Simulation summary

Neutral Cd on the Mg site (site 1 of 3) in Mg3Cd3SeTe5 (space group P3m1) (simulation box of 36 atoms) was studied in DFT (r2SCAN), where its theoretical widest gap near the Fermi level equals 1.181 eV and its theoretical gap between filled and empty levels equals 1.181 eV. Within DFT (LDA), ordered CdSn0.5Ge0.5O3 (space group R3) is found to have a theoretical widest gap near the Fermi level of 0.808 eV and a theoretical gap between filled and empty levels of 0.808 eV. A Pb dopant on an Y site in YGaN2 (space group P-4m2) (substituted fraction x = 1/8) was studied in DFT-PBEsol, where its theoretical widest gap near the Fermi level equals 0.517 eV and its theoretical gap between filled and empty levels equals 0.000 eV. Within DFT (LDA), a freestanding sheet of Mo3S4Se2 is found to have a theoretical widest gap near the Fermi level of 1.784 eV and a theoretical gap between filled and empty levels of 1.784 eV. S substituting for Se (site 3 of 4) in Bi3Sb3Se4Te5 (space group P1) (1 in 8) was studied in hybrid DFT (HSE06), where its theoretical widest gap near the Fermi level equals 0.402 eV and its theoretical gap between filled and empty levels equals 0.402 eV. Within DFT (r2SCAN), GaAlO3 (space group R3) is found to have a theoretical widest gap near the Fermi level of 4.753 eV and a theoretical gap between filled and empty levels of 4.753 eV. When GaAlO3 (alloy, R-3c) is measured, the band gap is 6.45 eV (film, XPS energy-loss onset). Within DFT (LDA), a neutral Sb vacancy in a sheet of SnBiSbS4 (28-atom cell) (remark: doubtful) is found to have a theoretical widest gap near the Fermi level of 0.220 eV. Rb substituting for Sr in SrMgSe2 (space group R-3m) (under -1.5% of biaxial strain in the (0001) plane ({111} on the underlying cubic axes), 1 in 7) was studied in DFT-PBEsol, where its theoretical widest gap near the Fermi level equals 2.288 eV and its theoretical gap between filled and empty levels equals 0.000 eV.